SrCaNi$_5$Zn$_5$ (space group Cmm2, No. 35) (+3% [100] uniaxial strain) was studied in GGA-PBE, where its d$_{max}$ from Zn to its first coordination shell equals 2.740 Å and its average transverse strain equals -0.758 %.
In$_3$Ga$_3$Se$_5$Te (space group Cm, No. 8) was studied in PBEsol+D3(BJ) (remark: doubtful: it includes the strain energy of another functional's geometry), where its formation enthalpy equals -0.45 eV/atom.
Within SevenNet-l3i5 (machine-learned potential), Na$_4$H$_3$F (space group P4/mmm, No. 123) (applied [110]–[001] shear of +0.75%) is found to have a lowest ω$_{opt}$(Γ) (< 0 if imaginary) of 92.71 1/cm.
Within GGA-PBEsol, Nb$_2$CN (space group Imma, No. 74) (remark: doubtful: it includes the strain energy of another functional's geometry) is found to have an energy relative to the P4/mmm ordering of -16.24 meV per atom.
HfTiNbN3 (space group P-3m1) (-3% uniaxial strain along [0001]) was studied in DFT-LDA, where its DOS within ~0.4 eV of E$_F$ equals 0.387 states/eV per atom.
Experiment gives WN (P-6m2) a volume of 10.23 Å³/atom (diffraction). Within GGA-PBE, δ-tungsten mononitride (space group P$\bar{6}$m2, No. 187) is found to have an average volume per atom of 10.4 Å³/atom.
Experiment gives PbZrO3 (Pbam) a volume of 14.25 Å³/atom (300 K, diffraction). Within r²SCAN, PbZrO3 (space group P4mm) is found to have an average volume per atom of 14.6 Å³/atom.
Within PET-OMat-S (machine-learned potential), Ti4ZrN5 (space group R-3m) is found to have a formation enthalpy of -1.76 eV/atom.